According to DFT-PBEsol, In2Ga4P5As (Cm) (-2.4% uniaxial strain along [100]) has a lattice constant a of 20.12 Å, a lattice parameter b of 3.986 Å, a c-axis lattice parameter of 6.557 Å, a density of 4.663 g/cm3, a ⟨d_NN⟩ of 2.383 Å and a shortest center-to-vertex distance in the Ga coordination polyhedron of 2.305 Å. According to DFT-PBEsol, IrCoAl2 (Fm-3m) has a lattice constant a of 5.848 Å, a density of 10.13 g/cm3, a ⟨d_NN⟩ of 2.532 Å, a shortest center-to-vertex distance in the Al coordination polyhedron of 2.532 Å and a longest Al–X distance (X = first-shell neighbor) of 2.532 Å. At the DFT-PBEsol level, trigonal NbTaN (P3m1, no. 156) shows a lattice constant a of 3.100 Å, a c-axis lattice parameter of 4.802 Å, a density of 11.96 g/cm3 and a ⟨d_NN⟩ of 2.152 Å. According to DFT-PBEsol, B2 CuY has a lattice constant a of 3.424 Å, a density of 6.309 g/cm3 and a ⟨d_NN⟩ of 2.965 Å. In experiments on it, a = 3.476 Å. At the DFT-PBEsol level, hexagonal ZrN (P6_3/mmc, no. 194) (uniaxial strain ε = -1% along [0001]) shows a lattice constant a of 3.169 Å, a c-axis lattice parameter of 5.383 Å, a density of 7.464 g/cm3, a ⟨d_NN⟩ of 2.271 Å, a shortest center-to-vertex distance in the N coordination polyhedron of 2.271 Å and a longest N–X distance (X = first-shell neighbor) of 2.271 Å. Experiment gives unstrained ZrN (NaCl type, Fm-3m) a density of 7.349 g/cm³ (X-ray density). At the DFT-r2SCAN level, orthorhombic Al6Co2RhRu3 (Cmmm, no. 65) shows a lattice constant a of 5.842 Å, a lattice parameter b of 17.51 Å, a c-axis lattice parameter of 2.964 Å, a density of 7.511 g/cm3, a ⟨d_NN⟩ of 2.522 Å and a shortest center-to-vertex distance in the Co coordination polyhedron of 2.505 Å. At the PBE+D3(BJ) level, monoclinic VBrCl (Cm, no. 8) (at 1 GPa) shows a lattice constant a of 5.986 Å, a lattice parameter b of 3.654 Å, a c-axis lattice parameter of 5.878 Å, a density of 4.298 g/cm3, a ⟨d_NN⟩ of 2.499 Å and a shortest center-to-vertex distance in the Cl coordination polyhedron of 2.463 Å. At the DFT-r2SCAN level, orthorhombic ordered Sn0.5Si1.5GeC (Cmm2, no. 35) (at 2.5 GPa) shows a lattice constant a of 6.289 Å, a lattice parameter b of 7.677 Å, a c-axis lattice parameter of 5.277 Å, a density of 4.853 g/cm3, a ⟨d_NN⟩ of 2.067 Å and a shortest center-to-vertex distance in the Si coordination polyhedron of 1.890 Å. According to DFT-PBE, InGa2AlO6 (Cm) (-1% biaxial strain in the (010) plane) has a lattice constant a of 12.61 Å, a lattice parameter b of 3.158 Å, a c-axis lattice parameter of 5.902 Å, a density of 5.464 g/cm3, a ⟨d_NN⟩ of 1.867 Å and a shortest center-to-vertex distance in the Al coordination polyhedron of 1.763 Å. According to DFT-r2SCAN, defect chalcopyrite Ga2ZnS4 (biaxial ε_∥ = -1%, (001) plane) has a lattice constant a of 5.254 Å, a c-axis lattice parameter of 10.49 Å, a density of 3.821 g/cm3, a ⟨d_NN⟩ of 2.290 Å, a shortest center-to-vertex distance in the Ga coordination polyhedron of 2.283 Å and a longest Ga–X distance (X = first-shell neighbor) of 2.283 Å. As measured, unstrained Ga2ZnS4 (defect chalcopyrite, I-4) has a = 5.274, c = 10.44 Å (298 K, structure assignment uncertain) and a density of 3.8 g/cm³ (structure uncertain). At the DFT-PBEsol level, trigonal GaIn2PAs2 (P3m1, no. 156) (uniaxial strain ε = +1% along [0001]) shows a lattice constant a of 4.147 Å, a c-axis lattice parameter of 10.31 Å, a density of 5.194 g/cm3, a ⟨d_NN⟩ of 2.514 Å, a shortest center-to-vertex distance in the In coordination polyhedron of 2.550 Å and a longest In–X distance (X = first-shell neighbor) of 2.655 Å. At the DFT-r2SCAN level, monoclinic NiCo3RuSi10 (Cm, no. 8) (uniaxial strain ε = -2% along [010]) shows a lattice constant a of 12.67 Å, a lattice parameter b of 3.692 Å, a c-axis lattice parameter of 9.406 Å, a density of 5.273 g/cm3, a ⟨d_NN⟩ of 2.300 Å and a shortest center-to-vertex distance in the Ru coordination polyhedron of 2.411 Å. At the DFT-PBEsol level, monoclinic Ga5InN6 (Cm, no. 8) (biaxial ε_∥ = -1.5%, (001) plane) shows a lattice constant a of 11.78 Å, a lattice parameter b of 3.184 Å, a c-axis lattice parameter of 7.805 Å, a density of 6.433 g/cm3, a ⟨d_NN⟩ of 1.947 Å and a shortest center-to-vertex distance in the N coordination polyhedron of 1.905 Å. At the DFT (LDA) level, a 2D slab of BiSbSe2Te shows a lattice constant a of 4.107 Å, a lattice parameter b of 7.129 Å, a ⟨d_NN⟩ of 2.851 Å and a vertical height h between the lowest and highest atoms of 7.190 Å. According to DFT (LDA), tetragonal ordered Zr0.5Ti0.5O2 (P-4m2, no. 115) has a lattice constant a of 3.454 Å, a c-axis lattice parameter of 5.072 Å, a density of 5.572 g/cm3 and a ⟨d_NN⟩ of 1.976 Å. As measured, Zr0.5Ti0.5O2 (orthorhombic, Pbcn) has a density of 5.15 g/cm³ (theoretical density from unit cell). According to DFT-PBEsol, orthorhombic Ti2ZrSnO8 (Pmm2, no. 25) (at 9 GPa) has a lattice constant a of 3.423 Å, a lattice parameter b of 3.445 Å, a c-axis lattice parameter of 10.19 Å, a density of 5.994 g/cm3, a ⟨d_NN⟩ of 1.963 Å and a shortest center-to-vertex distance in the Sn coordination polyhedron of 1.997 Å. At the PBE+D3(BJ) level, tetragonal LiOH (P4/nmm, no. 129) (uniaxial strain ε = -1.6% along [110]) shows a lattice constant a of 3.478 Å, a density of 1.604 g/cm3, a ⟨d_NN⟩ of 1.292 Å, a shortest center-to-vertex distance in the O coordination polyhedron of 0.969 Å, a longest O–X distance (X = first-shell neighbor) of 0.969 Å and an average transverse strain of 0.433 %. In the lab, unstrained LiOH (P4/nmm) shows a density of 1.46 g/cm³ (293 K). In the lab, unstrained LiOH (tetragonal, P4/nmm) shows a = 3.56, c = 4.34 Å. According to r2SCAN+D3(BJ), PI3 (R-3) has a lattice constant a of 7.114 Å, a c-axis lattice parameter of 21.69 Å, a density of 4.316 g/cm3, a ⟨d_NN⟩ of 2.490 Å, a shortest center-to-vertex distance in the I coordination polyhedron of 2.490 Å and a longest I–X distance (X = first-shell neighbor) of 2.490 Å. Experiment gives PI3 (hexagonal, P63) a density of 4.18 g/cm³ (X-ray density). At the DFT-PBEsol level, Bi2GaInS6 (P-6m2) (+1.5% uniaxial strain along [0001]) shows a lattice constant a of 4.227 Å, a c-axis lattice parameter of 15.79 Å, a density of 5.404 g/cm3, a ⟨d_NN⟩ of 2.548 Å, a shortest center-to-vertex distance in the In coordination polyhedron of 2.440 Å and a longest In–X distance (X = first-shell neighbor) of 2.642 Å. At the DFT-PBEsol level, monoclinic ordered In0.4Ga0.4Al0.2P (Cm, no. 8) (biaxial ε_∥ = -2%, (010) plane) shows a lattice constant a of 12.91 Å, a lattice parameter b of 4.022 Å, a c-axis lattice parameter of 9.531 Å, a density of 4.247 g/cm3, a ⟨d_NN⟩ of 2.362 Å and a shortest center-to-vertex distance in the P coordination polyhedron of 2.317 Å. According to DFT-PBEsol, rock-salt KCl (Fm-3m) has a lattice constant a of 6.217 Å, a density of 2.061 g/cm3 and a ⟨d_NN⟩ of 3.108 Å. Measurements on it find a = 6.29 Å (300 K) and a density of 1.988 g/cm³ (single crystal, given as specific gravity). According to DFT-PBEsol, rhombohedral AlNi2PtCu4 (R-3m, no. 166) (at 6 GPa) has a lattice constant a of 4.021 Å, a c-axis lattice parameter of 19.76 Å, a density of 10.69 g/cm3, a ⟨d_NN⟩ of 2.430 Å, a shortest center-to-vertex distance in the Pt coordination polyhedron of 2.486 Å and a longest Pt–X distance (X = first-shell neighbor) of 2.511 Å. At the DFT-r2SCAN level, orthorhombic NbW2TiSi4 (Pmm2, no. 25) shows a lattice constant a of 3.119 Å, a lattice parameter b of 7.945 Å, a c-axis lattice parameter of 4.819 Å, a density of 8.632 g/cm3 and a ⟨d_NN⟩ of 2.593 Å. According to PBE+D3(BJ), WMoSe4 (P21/m) (+2.4% uniaxial strain along [100]) has a lattice constant a of 6.051 Å, a lattice parameter b of 3.266 Å, a c-axis lattice parameter of 12.49 Å, a density of 8.046 g/cm3, a ⟨d_NN⟩ of 2.542 Å and a shortest center-to-vertex distance in the Mo coordination polyhedron of 2.506 Å. According to PBE+D3(BJ), monoclinic MoSnS4 (P2_1/m, no. 11) has a lattice constant a of 6.022 Å, a lattice parameter b of 3.436 Å, a c-axis lattice parameter of 11.66 Å, a density of 4.780 g/cm3, a ⟨d_NN⟩ of 2.478 Å and a lattice parameter β (conventional cell) of 99.14 deg. According to DFT-PBE, tetragonal Ni3Pt2 (I4/mmm, no. 139) has a lattice constant a of 2.698 Å, a c-axis lattice parameter of 17.73 Å, a density of 14.56 g/cm3 and a ⟨d_NN⟩ of 2.533 Å. At the DFT-PBEsol level, rhombohedral AgCo (R-3m, no. 166) (uniaxial strain ε = +0.75% along [0001]) shows a lattice constant a of 2.666 Å, a c-axis lattice parameter of 13.42 Å, a density of 10.06 g/cm3, a ⟨d_NN⟩ of 2.666 Å, a shortest center-to-vertex distance in the Ag coordination polyhedron of 2.666 Å and a longest Ag–X distance (X = first-shell neighbor) of 2.715 Å. According to DFT-PBEsol, tetragonal SnSi2Ge3 (I-4m2, no. 119) has a lattice constant a of 4.040 Å, a c-axis lattice parameter of 17.25 Å, a density of 4.632 g/cm3 and a ⟨d_NN⟩ of 2.451 Å. At the rev-vdW-DF2 level, tetragonal FeSe (P4/nmm, no. 129) (remark: doubtful) shows a lattice constant a of 3.643 Å, a c-axis lattice parameter of 5.478 Å, a density of 6.158 g/cm3 and a ⟨d_NN⟩ of 2.300 Å. Experimentally, it has a = 3.779, c = 5.511 Å (293 K, diffraction) and a density of 6.7 g/cm³ (300 K). According to DFT-PBEsol, SnSb2O6 (R3) has a lattice constant a of 5.641 Å, a c-axis lattice parameter of 14.73 Å, a density of 5.623 g/cm3 and a ⟨d_NN⟩ of 2.039 Å. At the DFT-PBE level, half-Heusler SnAuLu shows a lattice constant a of 6.660 Å, a density of 11.03 g/cm3 and a ⟨d_NN⟩ of 2.884 Å. Measurements on SnAuLu (F-43m) find a = 6.565 Å (X-ray diffraction). According to DFT-PBE, HfSnO4 (Cmmm) (+3% uniaxial strain along [100]) has a lattice constant a of 7.052 Å, a lattice parameter b of 6.913 Å, a c-axis lattice parameter of 3.191 Å, a density of 7.711 g/cm3, a ⟨d_NN⟩ of 2.092 Å and a shortest center-to-vertex distance in the Sn coordination polyhedron of 2.088 Å.